Simulation summary

Zn3CdTe4 (Amm2) was studied in TASK, where its theoretical E_g (direct) equals 2.330 eV.
When Cu1 S2 Sc1 (P3m1) is measured, the smallest direct gap is 2.3 eV (optical absorption). Within HSE06, rhombohedral Cu1 S2 Sc1 (R-3m, #166) is found to have a theoretical E_g (direct) of 3.215 eV.
SrRu2S4O2 (C2) (+1% biaxial strain in the (001) plane) was studied in MACE-MPA-0 (machine-learned potential) (remark: doubtful: it relaxed to a cell whose proportions differ from the given one's by over 8%), where its lowest zone-center optical phonon frequency (negative if imaginary) equals -36.01 cm^-1.
cubic Ag1 Sc1 Sn1 (F-43m, #216) was studied in r2SCAN, where its theoretical band gap E_g equals 0.00 eV.
Within SevenNet-l3i5 (machine-learned potential), Nb8TaW3 (C2/m) is found to have a v_t (polycrystal) of 1.746 km/s and an elastic Debye temperature θ_D of 225.6 K.
trigonal Hf1 La1 O6 Sb1 (P312, #149) was studied in SevenNet-0+D3(BJ) (machine-learned potential), where its heat of formation equals -2.87 eV atom⁻¹.
Sr3Ag2Cd2P4 (P-3m1) was studied in PET-OMat-S (machine-learned potential), where its heat of formation equals -0.69 eV atom⁻¹.
Within r2SCAN, cubic Ge1 O8 Zr3 (P-43m, #215) is found to have a crystal density of 6.057 g cm⁻³, a mean nearest-neighbor separation of 1.960 Å, a lattice parameter a of 5.066 Å and a mean distance between the germanium site and the 4 closest atoms of 1.782 Å.
AgHg2GaSe2S2 (Cm) was studied in PBEsol, where its Hill-averaged shear modulus G_H equals 13.72 GPa, its Young's modulus E in the Hill approximation equals 37.43 GPa, its Poisson's ratio from the Hill-averaged bulk and shear moduli equals 0.364, its longitudinal wave speed c_L in a polycrystal equals 3.088 km/s, its v_t (polycrystal) equals 1.427 km/s and its elastic Debye temperature θ_D equals 164.4 K.
Within r2SCAN, trigonal Li1 Mg1 Na1 Te2 (P3m1, #156) is found to have a conduction-band effective mass of 0.21 m_0.
In experiments on unstrained Sn1 Ti2 (P63/mmc), the volume is 17.81 Å³/atom (diffraction). Within r2SCAN+SOC, hexagonal Sn1 Ti2 (P63/mmc, #194) (ε_biax = +1.5% in the (0001) plane) is found to have an average volume per atom of 18.6 Å³/atom.
Within HSE06, YGa2Cu3O6 (C2/m) is found to have an alloy formation enthalpy from the R-3m parent compounds YCuO2 and GaCuO2 of 54.24 meV per atom.